First-principles data

Q: What does HSE06 give for Ti$_{2}$RuSi$_{2}$ in Immm, no. 71 ((001) plane strained biaxially by +0.8%) (remark: without LO-TO splitting)?
A: The ω$_{max}$(Γ) is 494 cm-1.

Q: What does vdW-DF-cx give for CdCrF$_{6}$ in R-3, no. 148 (same cell size and shape as ZnCrF$_{6}$)?
A: The net magnetic moment μ is 0.25 μ_B/atom.

Q: What does HSE06+D3(BJ) give for In2SeS5 in P1?
A: The electron effective mass is 0.40 m_e.

Task: estimate the PBEsol result for SrScSn in P4/nmm, no. 129.
Answer: formation energy from the elements -0.61 eV/atom

Q: What does TASK give for Ca$_{2}$HfZrSbP$_{3}$ in Pm, no. 6?
A: The electronic DOS in a window of about ±0.2 eV centered on the Fermi energy is 0.092 states/eV per atom.

Task: estimate the r2SCAN+D3(BJ)-ATM result for CaIn2O4 in Fd-3m (remark: doubtful: it includes the strain energy of another functional's geometry).
Answer: formation energy from the elements -2.28 eV/atom

Task: estimate the r2SCAN-L result for Ge3Se4O2 in P1.
Answer: mean atomic volume 23.4 Å3/atom

Experimentally, unstrained InSb (F-43m) has a volume of 34.12 Å³/atom (diffraction).
Task: estimate the PET-OMat-S (machine-learned potential) result for InSb (+1.2% [001] uniaxial strain).
Answer: mean atomic volume 36.6 Å3/atom

Task: estimate the HSE06 result for Hg$_{4}$Mg$_{3}$Se$_{2}$Te$_{5}$ in R3m, no. 160.
Answer: calculated E$_{g}$ (direct) 0.303 eV and directionally averaged hole effective mass (harmonic mean) 0.161 m_e

Task: estimate the vdW-DF-cx result for TaNb3C2N2 in P3m1.
Answer: electronic DOS in a window of about ±0.2 eV centered on the Fermi energy 0.514 states/eV per atom

Task: estimate the PBE0 result for AlB$_{2}$N$_{3}$ in P3m1, no. 156.
Answer: calculated E$_{g}$ (direct) 6.464 eV

Task: estimate the PBEsol result for MgHfSiO$_{5}$ in Cc, no. 9.
Answer: static k value 11.7

Q: What does rVV10 give for ScSnSbTe$_{4}$ in R3m, no. 160?
A: The formation energy from the elements is -0.54 eV/atom.

Task: estimate the PET-MAD-S 1.6 (machine-learned potential) result for FrNS$_{3}$ in R3m, no. 160.
Answer: formation energy from the elements -0.11 eV/atom

Task: estimate the r2SCAN result for SrAg$_{2}$PbCl$_{6}$ in R-3, no. 148 (remark: doubtful).
Answer: directionally averaged hole effective mass (harmonic mean) 2.664 m_e

Q: What does LDA give for Nb$_{2}$RuAl$_{3}$ in R-3m, no. 166?
A: The mean atomic volume is 15.0 Å3/atom.

Q: What does HSE06 give for NaLiSn$_{2}$Br$_{6}$ in R3, no. 146?
A: The elastic stiffness coefficient c$_{13}$ is 3.92 GPa, the elastic stiffness coefficient c$_{33}$ is 11.11 GPa, the elastic stiffness coefficient c$_{44}$ is 4.22 GPa, the Poisson's ratio (Hill) is 0.283, the polycrystalline P-wave velocity is 1.897 km s⁻¹ and the transverse wave speed c$_{T}$ in a polycrystalline solid is 1.044 km s⁻¹.

Q: What does PBEsol give for RbAu2PSe4 in I222 (at 1.5 GPa)?
A: The mean atomic volume is 26.0 Å3/atom.

Task: estimate the PBEsol result for ScInAl$_{2}$N$_{4}$ in R3m, no. 160.
Answer: lowest optical-branch frequency at the BZ center (negative for an imaginary mode) 122.5 cm-1, average electronic part of the relative permittivity 7.520, long-wavelength refractive index n$_{∞}$ averaged over polarisation directions 2.742 and extraordinary minus ordinary refractive index -0.007

Experimentally, VPt2 (Immm) has a = 2.724, b = 8.302 Å (X-ray powder diffraction, on the paper's own axes).
Q: What does r2SCAN give for MoPt2-type VPt2 in Immm?
A: The a is 2.720 Å, the unit-cell edge length b is 3.795 Å, the c-axis length is 8.370 Å, the calculated density is 16.95 g/cc, the average nearest-neighbour interatomic distance is 2.688 Å and the minimum distance from Pt to its nearest neighbors is 2.686 Å.

Q: What does r2SCAN+D3(BJ)-ATM give for Li$_{3}$SbTe$_{4}$ in I-42m, no. 121 (remark: doubtful)?
A: The static k value is 8.9.

Q: What does r2SCAN give for ZrScV$_{10}$ in C2/m, no. 12?
A: The formation energy from the elements is 0.18 eV/atom.

Task: estimate the PBEsol result for MgIn2GeN4 in I-42m (-1.5% biaxial strain in the (100) plane).
Answer: total energy per atom referenced to zero strain 3.544 meV/atom and average in-plane normal stress (+ tensile, − compressive) -2.844 GPa

Task: estimate the r2SCAN result for orthorhombic PtGe ((001) plane strained biaxially by +1.5%).
Answer: maximum first-shell bond length around platinum 3.010 Å and lattice strain perpendicular to the (001) planes -1.502 %